{"formula": "Nb2O6Sn", "sg": "P-3m1, no. 164", "measured": "Nb2O6Sn (C2/c): volume = 12.87 Å³/atom (diffraction)", "xc": "PBEsol", "V/N [A^3/atom]": 11.3}
{"formula": "willemite-II trisilicon tetranitride", "case": "+1.2% (111) biaxial strain", "measured": "unstrained Si3N4 (P63/m): volume = 10.42 Å³/atom (diffraction)", "xc": "PET-OMAD-S (machine-learned potential)", "V/N [A^3/atom]": 9.8}
{"formula": "Mg3S3Se4Zn4", "sg": "Imm2, no. 44", "xc": "SevenNet-l3i5 (machine-learned potential)", "V/N [A^3/atom]": 23.4}
{"formula": "Ge2HfO8Zr", "sg": "I-4, no. 82", "case": "-2.25% (001) biaxial strain", "xc": "PBE", "V/N [A^3/atom]": 10.4}
{"formula": "Sn3N4", "sg": "I-43d", "case": "at 15 GPa", "xc": "rSCAN", "V/N [A^3/atom]": 12.5}
{"formula": "Al2CuNi", "sg": "Cm, no. 8", "xc": "SevenNet-0 (machine-learned potential)", "V/N [A^3/atom]": 12.8}
{"formula": "IrMn6N2Ni", "sg": "P4/mmm, no. 123", "xc": "r2SCAN", "V/N [A^3/atom]": 10.1}
{"formula": "In2N4ScY", "sg": "P1, no. 1", "xc": "PBE", "V/N [A^3/atom]": 13.1}